First-principles data

DFT (PBE) gives TaNbO₅ (P2₁/m, no. 11) a V/N of 14.2 Å³ per atom.

r2SCAN meta-GGA gives GePbC₂ (P6̄m2, no. 187) (remark: doubtful: it includes the strain energy of another functional's geometry) a formation energy from the elements of 1.66 eV per atom.

DFT (PBEsol) gives Y3TaO7 (C2221) a V/N of 13.1 Å³ per atom. In the lab, it shows a volume of 13.17 Å³/atom (diffraction).

DFT (PBE) gives Sr₂MnFeO₆ (P4/mmm, no. 123) (+1.5% biaxial strain in the (001) plane, other dimensions held) a maximum local spin moment of 3.474 μ_B.

DFT (PBE) gives Sr₃ZrTi₂O₉ (P4/mmm, no. 123) (+3% biaxial strain in the (001) plane) a unit cell dimension a of 4.160 Å, a unit-cell edge length c of 11.84 Å, a volumetric mass density of 4.812 g/cm3, a nearest-neighbor distance averaged over all atoms of 2.167 Å, a shortest bond length from O to its first coordination sphere of 1.900 Å and a longest center-to-vertex distance in the O coordination polyhedron of 2.097 Å.

r2SCAN meta-GGA predicts that B2 IrAl (Pm3̄m, no. 221) (at 8 GPa) (remark: doubtful) has an electronic density of states near the Fermi level (within about 0.2 eV) of 0.212 states/eV per atom and a mean Fermi velocity ⟨v_F⟩ of 5.298 10⁵ m/s.

DFT (PBE) predicts that 4H-SiC (P63mc) has a calculated energy gap of 2.23 eV. In experiments on it, the band gap is 3.25 eV (4H, 298 K).

DFT (PBE) predicts that Y₃LuSi₆N₈O₆ (Cm, no. 8) has a CBM effective mass of 0.63 mₑ.